First-principles data

| Compound | Space group | System | Method | Remark | Highest Γ-point phonon frequency [1/cm] | experimental value |
|---|---|---|---|---|---|---|
| NiCu2Ag | P4/mmm | - | DFT-LDA | without LO-TO splitting | 257 | - |
| WMoC | R3m | - | DFT (r2SCAN) | without LO-TO splitting | 654 | - |
| Ti2CuGa | I4/mmm | - | MACE-MPA-0 (machine-learned potential) | without LO-TO splitting | 259 | - |
| BeTe | F-43m | at 6 GPa | DFT (PBEsol) | without LO-TO splitting | 527 | BeTe (F-43m): highest zone-centre phonon = 461 cm⁻¹ (film, Raman scattering) |
| In2AlP2Sb | I-4m2 | - | PET-MAD-S 1.6 (machine-learned potential) | without LO-TO splitting | 383 | - |
| GaAl2P2Sb | I-4m2 | - | PET-OMat-S+D3(BJ) (machine-learned potential) | without LO-TO splitting | 416 | - |
| AuLi | P6_3/mmc | - | DFT (r2SCAN) | without LO-TO splitting | 336 | - |
| rock-salt ZrC | Fm-3m | - | DFT (PBE) | without LO-TO splitting | 419 | zone-centre TO phonon = 13 THz (zone-centre optical mode, TO and LO not distinguished) |
| rock-salt NaF | Fm-3m | at 6 GPa | DFT-LDA | without LO-TO splitting | 332 | NaF (Fm-3m) at ambient pressure: highest zone-centre phonon = 250.5 cm⁻¹ |
| ordered In0.75Ga0.25P | P-4m2 | - | PET-OMAD-S (machine-learned potential) | without LO-TO splitting | 337 | - |
| TaNb | Pm-3m | - | PET-OMat-S (machine-learned potential) | without LO-TO splitting | 191 | - |
| Zn3STe2 | I-4m2 | - | PBEsol+D3 | without LO-TO splitting | 296 | - |
| Ta2NbN3 | P-6m2 | - | PET-OMAD-S (machine-learned potential) | without LO-TO splitting | 604 | - |
| AgNO3 | R-3c | - | DFT (PBEsol) | without LO-TO splitting | 1307 | - |
| Lu | P6_3/mmc | - | DFT (PBEsol) | without LO-TO splitting | 127 | - |
| antifluorite Li2Se | - | uniaxial strain ε = +1% along [111] | DFT (PBEsol) | without LO-TO splitting | 352 | - |
| HgZn2S3 | P3m1 | - | DFT (PBEsol) | without LO-TO splitting | 335 | - |
| IrCuAl2 | P4/mmm | - | PET-OMAD-S (machine-learned potential) | without LO-TO splitting | 392 | - |
| TaVC2 | P-6m2 | - | DFT (PBEsol) | without LO-TO splitting | 798 | - |
| LiPdAl2 | Fm-3m | - | DFT (PBEsol) | without LO-TO splitting | 434 | - |
| kotulskite (PdTe) | P63/mmc | at 3 GPa | DFT (r2SCAN) | without LO-TO splitting | 178 | - |
| InAlNSb | R3m | - | MACE-MPA-0 (machine-learned potential) | without LO-TO splitting | 606 | - |
| TiWCuNi | F-43m | - | PET-OMat-S (machine-learned potential) | without LO-TO splitting | 215 | - |
| hexagonal close-packed Y | - | - | DFT-LDA | without LO-TO splitting | 148 | - |
| zinc-blende AlP | F-43m | biaxially strained by -1.6% in the (110) plane | PET-OMAD-S (machine-learned potential) | without LO-TO splitting | 446 | unstrained AlP (F-43m): zone-centre TO phonon = 54.3 meV |
| KAs4O6I | P6/mmm | - | DFT (PBEsol) | without LO-TO splitting | 769 | - |
| rock-salt AgCl | Fm-3m | at 6 GPa | PET-OMAD-S (machine-learned potential) | without LO-TO splitting | 156 | AgCl (Fm-3m) at ambient pressure: highest zone-centre phonon = 119 cm⁻¹ (25 K, far-infrared reflection) |
| Ta3HfC4 | P4/mmm | - | DFT (r2SCAN) | without LO-TO splitting | 636 | - |
| Ta2ZrC3 | I4/mmm | - | PET-OMAD-S (machine-learned potential) | without LO-TO splitting | 661 | - |
| WAlN2 | P3m1 | - | PET-OMat-S (machine-learned potential) | without LO-TO splitting | 759 | - |
| α-Ga | - | - | DFT (PBE) | without LO-TO splitting | 222 | highest zone-centre phonon = 246 cm⁻¹ (Raman scattering) |
| Hf2ZrC2N | P-3m1 | - | DFT (r2SCAN) | without LO-TO splitting | 646 | - |